Simulation summary

PET-OMat-S (machine-learned potential) run on InGaAlN3 in P3m1 finished: modulus of rigidity (Hill average) = 87.08 GPa, VRH-averaged elastic modulus E = 219.4 GPa, second-order elastic constant C11 = 283.3 GPa, second-order elastic constant C12 = 87.35 GPa, second-order elastic constant C13 = 72.69 GPa, second-order elastic constant C33 = 342.3 GPa
DFT-PBE run on Si3CGe2 in P3m1, (11-20) surface, d_slab = 9.1 Å finished: computed Eg = 0.00 eV
LAK run on ordered Ge0.125Si0.875 in P-4m2, neutral interstitial O, Si-rich chemical potentials, 32 atoms per supercell, biaxial ε∥ = -3% in (001) (remark: doubtful: it includes the strain energy of another functional's geometry) finished: formation energy = -2.41 eV
DFT (LDA) run on GeBiSbTe4 in R3m, 2D sheet, 1 ML finished: E_vac − E_VBM = 5.15 eV
MACE-MPA-0+D3(BJ) (machine-learned potential) run on GeSi2N4 in Pm finished: ΔHf = -0.92 eV atom⁻¹
DFT-PBE run on Cd2Zn5O7 in R3m, neutral Zn vacancy (site 2 of 5), 42-atom cell (remark: doubtful: the moment doesn't fit the electron count, so bands are partly filled on this k-mesh) finished: total magnetic moment per cell = 1.751 μ_B, maximum spin magnetic moment on a single atom = 0.338 μ_B
DFT-PBE run on IrMoO5 in Amm2, (010) surface, d_slab = 7.9 Å finished: surface energy = 0.54 J/m2
rSCAN run on ordered Sc0.5Al0.5N in R3m, (11-20) surface, d_slab = 8.2 Å finished: E_vac − E_VBM = 4.36 eV
DFT (LDA) run on ordered AlP0.5As0.5 in P-4m2, (100) surface, d_slab = 13.9 Å finished: E_vac − E_VBM = 5.53 eV
PET-OMat-S (machine-learned potential) run on Al2CO in Ima2, (100) surface, d_slab = 7.9 Å finished: surface energy = 1.51 J/m2
DFT-PBEsol run on MgLu in P-6m2, (11-20) surface, d_slab = 4.9 Å finished: surface energy = 0.95 J/m2
DFT (r2SCAN) run on Na4MgZnSi2O8 in P1 finished: density = 3.038 g/cm³, ⟨dNN⟩ = 1.834 Å, lattice constant a = 5.235 Å, b = 5.468 Å, c-axis length = 6.986 Å, avg. distance from Mg to its 4 NNs = 1.943 Å
PBE+rVV10L run on ferrite (Fe), (001) surface, d_slab = 15.6 Å finished: electronic density of states near the Fermi level (within about 0.2 eV) = 1.129 states/eV per atom, spin polarisation near the Fermi level = 3.32 %, maximum spin magnetic moment on a single atom = 2.963 μ_B
DFT (LDA) run on ZnO, (10-10) surface, d_slab = 11.4 Å (remark: doubtful: it includes the strain energy of another functional's geometry) finished: surface energy = 1.03 J/m2
vdW-DF-C09 run on CaAg in Cmcm, (100) surface, d_slab = 4.1 Å finished: computed Eg = 0.00 eV
DFT-PBEsol run on ordered Ta0.5Nb0.5N in Imm2 finished: ΔHf = -1.38 eV atom⁻¹
DFT-PBE run on marcasite-type NiAs2, (010) surface, d_slab = 11.5 Å finished: electron work function = 4.81 eV
DFT (LDA) run on ZrSeTe in P3m1 finished: electronic density of states near the Fermi level (within about 0.2 eV) = 0.260 states/eV per atom, mean magnitude of the group velocity on the Fermi surface = 4.277 10⁵ m/s
MACE-MPA-0 (machine-learned potential) run on zinc-blende FeN in F-43m finished: volume = 9.7 Å3/atom [experiment: volume = 9.99 Å³/atom (diffraction)]
DFT-PBEsol run on cubic BaSnO3 finished: B0 = 150 GPa [experiment: bulk modulus = 146 GPa (cubic, ceramic)]
DFT-PBE run on Al3As2Sb in I-4m2, (100) surface, d_slab = 6.3 Å finished: surface energy = 0.66 J/m2
DFT (r2SCAN) run on InAl3AsP3 in Cm finished: formation energy referenced to the I-42m phases of InAl3P4 and InAl3As4 = 3.203 meV atom⁻¹
DFT-PBEsol run on rock-salt VC finished: electronic density of states near the Fermi level (within about 0.2 eV) = 0.544 states/eV per atom, mean magnitude of the group velocity on the Fermi surface = 4.794 10⁵ m/s
DFT-PBE run on In3GaAs4 in R3m, Hg substituting for In (site 3 of 3), 1 in 12 (remark: doubtful) finished: total magnetic moment per cell = 0.298 μ_B, maximum spin magnetic moment on a single atom = 0.023 μ_B
PBE+D3(BJ) run on MoSTe in P3m1, sheet, 4 layers finished: ⟨dNN⟩ = 2.514 Å, thickness t measured between outermost atomic centres = 22.73 Å, mean interlayer spacing ⟨d⟩ = 6.445 Å
DFT-PBEsol run on ScCu3In2O6 in C2/m, (010) surface, d_slab = 14.8 Å finished: surface energy = 0.96 J/m2
DFT-PBEsol run on cubic Ca2Si, (111) surface, d_slab = 4.1 Å (remark: doubtful: it includes the strain energy of another functional's geometry) finished: surface energy = 0.55 J/m2
DFT-PBE run on ordered Mg0.6Zn0.4O in Immm, (001) surface, d_slab = 22.7 Å finished: surface energy = 1.47 J/m2
SevenNet-0 (machine-learned potential) run on Ba2ZrTiO6 in P4/mmm finished: ΔHf = -3.19 eV atom⁻¹
DFT (r2SCAN) run on BaSrMnSnO6 in P3m1 finished: computed Eg = 2.53 eV
DFT-PBEsol run on Ga2Al2SiO8 in C2/m, (001) surface, 22.4 Å film finished: ⟨dNN⟩ = 1.782 Å, slab thickness between the outermost nuclei = 21.70 Å, shortest interatomic distance = 1.729 Å
r2SCAN+D3(BJ) run on TaWS3Se in P3m1, neutral Se vacancy, 24-atom cell, from the pure elements finished: formation energy = 3.36 eV